With PBEsol, we obtain for half-Heusler BiCuMg (space group F$\bar{4}$3m) a formation energy per atom of -0.15 eV/atom.
Calculations on Sn$_2$Cu$_3$Pd$_3$ (space group R$\bar{3}$m) with PBEsol (remark: doubtful: it includes the strain energy of another functional's geometry) yield a formation energy per atom of -0.20 eV/atom.
With WC, we obtain for hexagonal MnTe (biaxially strained by +2.4% in the (0001) plane, cell otherwise fixed) a magnetization M of 0.00 μB per atom.
Calculations on LaBiAl2O6 (space group R32) (-0.75% biaxial strain in the (0001) plane) with PBE yield an average electron effective mass of 0.33 m0.
With PBEsol, we obtain for Te$_2$GeO$_6$ (space group P2$_1$/c) (+3% strain applied along the [001] axis) a mean atomic volume of 14.8 Å3/atom. When unstrained Te2GeO6 (P21/c) is measured, the volume is 14.81 Å³/atom (293 K, diffraction).
With PBEsol, we obtain for TaAlO$_4$ (space group Cmc2$_1$) (+3% strain applied along the [001] axis) a computed lowest direct bandgap of 3.639 eV.
With PBE, we obtain for Ti$_3$HfO$_8$ (space group Amm2) (fixed HfZr$_3$O$_8$ cell) a computed lowest direct bandgap of 2.208 eV.
Calculations on Hg$_8$S$_7$Se (space group P3m1) with PBE (remark: doubtful: it includes the strain energy of another functional's geometry) yield a formation energy per atom of -0.11 eV/atom.
Calculations on Hf3TiO8 (space group I-42m) with PBEsol yield a lattice parameter along the a axis of 4.999 Å, a c lattice constant of 10.32 Å, a ρ of 9.156 g/cm³, a mean distance to the closest neighbouring atom of 1.974 Å, a distance from oxygen to the closest atom in its first coordination shell of 1.853 Å and a longest O bond length in the first coordination shell of 2.180 Å.
Calculations on ScTi6W (space group P-6m2) with PET-OMAD-S (machine-learned potential) yield a c$_{44}$ of 32.41 GPa.
With rVV10, we obtain for MoW$_3$O$_8$ (space group P$\bar{6}$m2) a c$_{33}$ of 67.79 GPa and a c$_{44}$ of 11.93 GPa.
With HSEsol, we obtain for Sc$_2$GeTiO$_7$ (space group Cm) (fixed Sc$_2$GeSiO$_7$ cell) a computed bandgap of 6.04 eV.
Calculations on cubic HfSrO$_3$ with LDA yield a computed bandgap of 3.66 eV. Experiment gives HfSrO3 (Pm-3m) a band gap of 6.1 eV (cubic perovskite).
Calculations on Zn3S2Se (space group P3m1) with PBE+D3(BJ) (remark: doubtful: it includes the strain energy of another functional's geometry) yield a formation energy per atom of -0.82 eV/atom.
Calculations on WHfCSi (space group R3m) (biaxially strained by +1.6% in the (0001) plane, cell otherwise fixed) with PBEsol yield an electronic DOS in a window of about ±0.2 eV centered on the Fermi energy of 0.368 states/eV per atom, a Fermi-surface average of v$_F$ of 3.776 10⁵ m/s, an E$_{strain}$ of 9.268 meV atom⁻¹ and a direction-averaged in-plane stress σ$_{ip}$ (positive for tension) of 6.512 GPa.
With PET-OMat-S (machine-learned potential), we obtain for Al$_2$NiCo (space group P4/mmm) (biaxial ε$_∥$ = +1%, (001) plane) a mean atomic volume of 11.9 Å3/atom.